formula  symmetry  system  theory  remark  result  experimental value
tetragonal lead(II) titanate  -  (100) in-plane biaxial strain of -1.2%  DFT (PBE)  -  energy relative to the unstrained cell 1.719 meV/atom; mean in-plane stress, positive in tension -1.408 GPa  -
MoSSe  P-3m1  -3% biaxial strain in the (0001) plane  GFN1-xTB (tight binding)  doubtful: it relaxed to a cell whose proportions differ from the given one's by over 8%  volume 18 Å³/atom  -
TiTaWSi6  No. 3  -  DFT (PBEsol)  -  formation energy -0.6 eV/atom  -
Ag3Ga3S2Se4  -  2D sheet, using the In3Ga3S2Se4 cell parameters  DFT (PBEsol)  doubtful  work function 5.0 eV  -
Li3SbTe4  No. 215  -  r2SCAN meta-GGA  -  shear modulus (Hill average) 3.39 GPa; Young's modulus (Hill average) 8.53 GPa; elastic constant C11 13.13 GPa; elastic constant C12 2.20 GPa; elastic constant C44 2.44 GPa  -
AgAsSe2  No. 166  at 2 GPa  r2SCAN meta-GGA  -  lattice constant a 3.863 Å; lattice constant c 19.38 Å; density 6.777 g/cm³; mean distance to the nearest neighbour 2.732 Å; shortest distance from As to its first shell of neighbours 2.710 Å; longest distance from As to its first shell of neighbours 2.710 Å  AgAsSe2 (R-3m) at ambient pressure: a = 3.915, c = 20.376 Å (diffraction)
HgZnS2  No. 156  at 1 GPa  Stillinger-Weber (force field)  -  volume 22 Å³/atom  -
Nb3V3Mn2  R3m  -  PET-OMat-S (machine-learned potential)  -  volume 15 Å³/atom  -
InGaScN3  No. 107  -  MACE-MPA-0 (machine-learned potential)  -  volume 12 Å³/atom  -
Ti2PSn  P63/mmc  -  DFT (PBE)  doubtful: it includes the strain energy of another functional's geometry  formation energy -0.8 eV/atom  -
TaNbO4  No. 14  using the TaIrO4 cell parameters  DFT (PBE)  -  density of states within about 0.4 eV of the Fermi level 0.744 states/eV per atom  -
thallium tetrafluoroaluminate (TlAlF4)  No. 140  +1.5% (110) biaxial strain, out-of-plane dimension fixed  PW91  -  hole mass (harmonic mean over directions) 1.305 m_e  -
In2TeSe  No. 160  (0001) in-plane biaxial strain of -1.5%  PBE+D3(BJ)  without LO-TO splitting  highest zone-center phonon 213 cm-1  -
InBSb2  R3m  -  DFT-LDA  -  density 6.133 g/cm³; mean distance to the nearest neighbour 2.409 Å; lattice constant a 4.051 Å; lattice constant c 21.10 Å; mean distance from the B site to its 4 nearest neighbours 2.385 Å  -
YB5C  P4mm  -  DFT (PBEsol)  -  density of states at the Fermi level 0.259 states/eV per atom  -
ZrTaCSi  No. 160  at 4 GPa  DFT (PBE)  -  lattice constant a 3.201 Å; lattice constant c 20.00 Å; density 8.767 g/cm³; mean distance to the nearest neighbour 2.342 Å; shortest distance from Zr to its first shell of neighbours 2.280 Å; longest distance from Zr to its first shell of neighbours 2.280 Å  -